Computed values

ZrGeO4 (Cmmm) by rigid-ion Morse (force field) (remark: without LO-TO splitting) => highest zone-center phonon 956 cm-1 [lab value: ZrGeO4 (I41/a): highest zone-centre phonon 802 cm⁻¹ (powder, Raman spectroscopy)]
beta-magnesium chloride (P3̄m1), (0001) in-plane biaxial strain of +1% by rVV10 => volume 23 Å³/atom [lab value: unstrained MgCl2 (P-3m1): volume 22.68 Å³/atom (diffraction)]
VHfZrNbO8 (I-4), at 4.5 GPa by AM05 => largest spin moment on one atom 1.417 μB
W₄Hf₃Si₅ (Cm) by r2SCAN+rVV10 => density of states within about 0.4 eV of the Fermi level 0.454 states/eV per atom